Computed values

Calculations on cubic MgYCu4 in F-43m, No. 216 with r2SCAN+rVV10 yield a ΔHf of -0.2 eV/atom.
Calculations on orthorhombic ordered Cd0.2Mg0.8S0.2Te0.8 in Imm2, No. 44 with r2SCAN+rVV10 yield a ΔHf of -1.0 eV/atom.
Calculations on tetragonal Cu2ZnGeTe4 in I-4, No. 82 with SCAN+rVV10 yield a ΔHf of -0.2 eV/atom.
With WC, we obtain for tetragonal Ni2CuAl in P4/mmm, No. 123 (remark: doubtful: it includes the strain energy of another functional's geometry) a ΔHf of -0.4 eV/atom. Measurements on Ni2CuAl (alloy, Pm-3m) find a formation enthalpy of -155.6 kJ/mol (high-temperature direct reaction calorimetry).
Calculations on rhombohedral KNaSnPbBr6 in R3, No. 146 with DFT (LDA) (remark: doubtful: it includes the strain energy of another functional's geometry) yield a ΔHf of -1.4 eV/atom.
Calculations on rhombohedral ordered IrBiSe0.75S0.25 in R3, No. 146 with DFT-HSE06 yield a ΔHf of -0.4 eV/atom.
With SevenNet-0 (machine-learned potential), we obtain for cubic Au4InPd7 in P-43m, No. 215 a ΔHf of 0.2 eV/atom.
Calculations on K3NaC4N4 in Fmm2 with MS2 (remark: doubtful: it includes the strain energy of another functional's geometry) yield a ΔHf of -0.3 eV/atom.
With BEEF-vdW, we obtain for tetragonal ZrTe4 in P4/mcc, No. 124 a ΔHf of -0.5 eV/atom.
With MS-B86bl, we obtain for rhombohedral Zr2TiS3Se3 in R3, No. 146 (remark: doubtful: it includes the strain energy of another functional's geometry) a ΔHf of -1.3 eV/atom.
With r2SCAN+D3(BJ), we obtain for monoclinic Ba2SiF8 in C2/m, No. 12 a ΔHf of -3.9 eV/atom.
With DFT-r2SCAN, we obtain for rhombohedral Be3Hg2SSe4 in R3m, No. 160 a ΔHf of -0.6 eV/atom.
With DFT-HSE06, we obtain for Sr3ZnIn2 in P4/mmm a ΔHf of -0.3 eV/atom.
Calculations on orthorhombic Ga4N2PAs in Pmm2, No. 25 with TM (remark: doubtful: the cell isn't fully relaxed) yield a ΔHf of -0.2 eV/atom.
Calculations on monoclinic Na2MgSnTe4 in P2/m, No. 10 with PET-OMAD-S (machine-learned potential) yield a ΔHf of -0.6 eV/atom.
Calculations on rhombohedral silver gallium ditelluride in R-3m, No. 166 with DFT-HSE06 yield a ΔHf of -0.2 eV/atom. Experiment gives AgGaTe2 (I-42d) a formation enthalpy of -119.6 kJ/mol (298 K, EMF).
With DFT-r2SCAN, we obtain for MgSiAs2 in Cm a ΔHf of -0.4 eV/atom.
With PET-OMat-S (machine-learned potential), we obtain for monoclinic CrAuTe4 in P2/m, No. 10 (remark: not the ground state) a ΔHf of -0.2 eV/atom.
With SOGGA11, we obtain for Ag2Al2SSe3 in C2 a ΔHf of -0.6 eV/atom.
Calculations on tetragonal LaCo2PbSi in I4mm, No. 107 with r2SCAN+rVV10 yield a ΔHf of -0.3 eV/atom.
With DFT-PBEsol, we obtain for MoRh2Cu in I4/mmm a ΔHf of -0.1 eV/atom.
Calculations on tetragonal ordered Mg0.25Zn0.75O in P-4m2, No. 115 with r2SCAN+D3(BJ) (remark: doubtful: it includes the strain energy of another functional's geometry) yield a ΔHf of -1.9 eV/atom.
Calculations on Hf4Al2CB in P-3m1 with optB86b-vdW yield a ΔHf of -0.6 eV/atom.
With r2SCAN+D3(BJ), we obtain for monoclinic ZrSn2Se6 in C2/m, No. 12 a ΔHf of -0.8 eV/atom.